DFT results

When ZnLiCsS<sub>2</sub> (No. 119) is calculated with r²SCAN+rVV10, the density is 3.96 g/cm³, the energy relative to the most stable decomposition products is -46 meV per atom and the crystal binding energy relative to isolated atoms is 3.40 eV atom⁻¹. When BiCsO<sub>2</sub> (No. 164) is calculated with r2SCAN meta-GGA, the magnetization M is 0.00 μB/atom. We ran HSE06 hybrid DFT on NbAlBa<sub>2</sub>O<sub>6</sub> (No. 166) and found that its calculated smallest direct band-gap energy E<sub>g</sub>,dir is 4.22 eV. When Hg<sub>2</sub>MoO<sub>4</sub>·H<sub>2</sub>O (No. 1) is calculated with the Bethe-Salpeter equation (on r²SCAN's bands), the lowest singlet exciton binding energy from the Bethe–Salpeter equation is 0.524 eV, the E(first bright exciton) − E(S<sub>1</sub>) is 0.000 meV, the offset above S<sub>1</sub> of the lowest singlet exciton that is not optically dark is 0.000 meV, the total oscillator strength density of the lowest-lying bright exciton is 2.85 per nm³, the first bright exciton's oscillator strength in its most strongly absorbed polarisation is 8.6 per nm³ and the energy of the lowest singlet exciton relative to the lowest triplet is 318.2 meV. When ThCl3 (P63/m) is calculated with r²SCAN+rVV10, the density is 5.38 g/cm³ and the crystal binding energy relative to isolated atoms is 4.94 eV atom⁻¹. When LiZr3O5N (P3m1) is calculated with HSE06 hybrid DFT, the magnetization M is 0.00 μB/atom. We ran DFT (PBEsol) on Al<sub>4</sub>Ir<sub>3</sub>Rh (No. 123) and found that its electrical resistivity at 300 K is 4.3 micro-ohm cm. We ran rev-vdW-DF2 on GaLiBr<sub>4</sub> (No. 63) and found that its mean atomic volume is 27.7 A^3/atom. When SnS (No. 62) is calculated with a calculation of effective masses (r²SCAN on HSE06+D3's structure, without spin-orbit coupling), the hole effective mass in the lightest direction is 0.17 m0, the hole effective mass in the heaviest direction is 1.70 m0, the splitting between the top two valence bands at the VBM is 0.44 eV, the minimum CB to CB+1 separation ΔE<sub>min</sub> around the CBM is 0.60 eV, the smallest separation ΔE<sub>min</sub> to the next band for near-edge hole states is 0.00 eV and the magnitude of the exchange splitting of the conduction band edge is 0.00 eV. Experimentally, SnS (Pnma) has a hole mass of 0.95 m_e (orthorhombic, density-of-states). We ran HSE06 hybrid DFT on zinc-blende BP (No. 216) and found that its calculated band gap is 1.96 eV. Measurements on BP (F-43m) find a band gap of 2.0 eV (zinc blende). We ran HSE06 hybrid DFT on AgInTe (Pnma) and found that its calculated smallest direct band-gap energy E<sub>g</sub>,dir is 1.08 eV. We ran r2SCAN meta-GGA on CsSeO<sub>2</sub>F (No. 8) and found that its magnetization M is 0.00 μB/atom. When Fe<sub>2</sub>O<sub>3</sub> (No. 33) is calculated with r²SCAN+U, the calculated smallest direct band-gap energy E<sub>g</sub>,dir is 2.26 eV. Experiment gives Fe2O3 (Pna21) a band gap of 2.1 eV (film, Tauc plot). When PtLi<sub>2</sub>H<sub>6</sub> (No. 225) is calculated with r2SCAN meta-GGA, the heat of formation is -0.43 eV atom⁻¹. When CuLiO<sub>2</sub> (No. 14) (gap: HSE06, wavelength: 589, thickness: 500) is calculated with r²SCAN+rVV10 with independent particles and HSE06's gap, the polarization-dependent absorption edge shift is 0.09 eV, the linear absorption coefficient at a wavelength of 589 nm is 0.00 per μm, the theoretical maximum solar cell efficiency for a film 500 nm thick is 11.5 % and the ion-clamped dielectric constant within the independent-particle approximation (IPA) is 8.59. When CsRbK<sub>2</sub>O<sub>4</sub> (No. 164) is calculated with r2SCAN meta-GGA, the magnetization M is 0.00 μB/atom. We ran r²SCAN+rVV10 on TlCsTe<sub>3</sub> (No. 44) and found that its magnetization M is 0.00 μB/atom. We ran r²SCAN+rVV10 on Heusler Fe2TiSn (Fm-3m) and found that its magnetization M is 0.00 μB/atom. When NbCsO<sub>2</sub>F<sub>2</sub> (No. 157) is calculated with r2SCAN meta-GGA, the density is 4.49 g/cm³, the energy relative to the most stable decomposition products is -25 meV per atom and the crystal binding energy relative to isolated atoms is 5.56 eV atom⁻¹. When BiBaI (No. 129) is calculated with r²SCAN+rVV10, the V<sub>zz</sub>(Bi) is -121.02 10²¹ V/m², the field-gradient asymmetry (V<sub>xx</sub> − V<sub>yy</sub>)/V<sub>zz</sub> at the Bi nucleus is 0.00 and the highest ²⁰⁹Bi NQR frequency is 205.8 MHz. When Ni<sub>2</sub>TlSe<sub>3</sub> (No. 166) is calculated with r²SCAN+rVV10, the mean atomic volume is 20.9 A^3/atom. When Mg<sub>2</sub>SrSb<sub>2</sub> (No. 164) is calculated with r²SCAN+rVV10, the heat of formation is -0.93 eV atom⁻¹. We ran PET-OMAD, anharmonic (SCPH) (on a structure that the potential relaxed and DFT didn't) on Cd<sub>4</sub>LiP<sub>3</sub> (No. 160) (temperature: 300) and found that its lowest static phonon frequency in the supercell at 300 K (SCPH, machine-learned potential) is 16 1/cm, its lowest static phonon frequency among unit-cell-doubling modes at 300 K from SCPH using a machine-learning interatomic potential is 16 1/cm, its static frequency of the lowest Γ-point optical phonon, if polar, at 300 K from SCPH with a machine-learned potential is 36 1/cm, its degree of anharmonicity σ at 300 K from SCPH with a machine-learning potential is 0.35, its vibrational contribution to the free energy at 300 K by SCPH with a machine-learned force field (MLFF) is -36.8 meV per atom and its dynamical stabilization temperature (SCPH, machine-learned potential) is 0.0 K. When CaSnSb2 (P4/mmm) is calculated with DFT (PBEsol), the magnetization M is 0.00 μB/atom.